PBE0@PBE run on LaBiAl2O6 [I-42m], +3.6% biaxial strain in the (001) plane finished: calculated band gap = 4.61 eV
PBE run on orthorhombic CrGaF₅ [Immm], +4.5% biaxial strain in the (010) plane finished: calculated band gap = 0.00 eV
PBEsol run on cristobalite-type germanium oxide [P4₁2₁2], -2.4% biaxial strain in the (001) plane, other dimensions held finished: calculated band gap = 3.08 eV [expt.: unstrained GeO2 (rutile, P42/mnm): band gap = 4.68 eV (10 K, optical absorption)]
HSE06@PBE run on cubic cesium lead tribromide, -2.4% uniaxial strain along [110] finished: calculated band gap = 2.31 eV
HSEsol run on cubic mercury(II) fluoride [Fm-3m] finished: calculated band gap = 2.73 eV
PBE run on rhombohedral Ga₃ScO₆ [R32] finished: calculated band gap = 2.83 eV
HSE06@PBE run on monoclinic ordered CdSe₀.₂₅Te₀.₇₅ [Cm], +2.4% biaxial strain in the (100) plane, other dimensions held finished: calculated band gap = 1.05 eV
PBEsol run on KNa3In2Al2 [P-4m2], +1% uniaxial strain along [110], other dimensions held finished: calculated band gap = 0.00 eV
PBE+D3(BJ) run on trigonal TiPtS₄ [P-3m1] finished: calculated band gap = 0.00 eV
PBEsol run on spinel trinickel tetrasulfide, -2.4% biaxial strain in the (001) plane finished: calculated band gap = 0.00 eV
r2SCAN run on Ba3HfZr2O9 [Amm2], on the lattice of Ba3HfTi2O9 finished: calculated band gap = 3.88 eV
HSE06 run on trigonal Hf₃S₄Se₂ [P-3m1], +2% biaxial strain in the (0001) plane finished: calculated band gap = 1.14 eV
PBE run on orthorhombic LiVAsO₅ [Pnma] finished: calculated band gap = 0.38 eV
PBE+D3(BJ) run on w-boron nitride finished: calculated band gap = 5.19 eV [expt.: BN (hexagonal, P63/mmc): band gap = 5.97 eV (single crystal)]
PBEsol run on hexagonal titanium mononitride [P-6m2] finished: calculated band gap = 0.00 eV [expt.: TiN (phase not stated): band gap = 0 eV (metallic, no gap)]
HSE03 run on monoclinic Zr₂TiS₆ [C2/m] finished: calculated band gap = 0.97 eV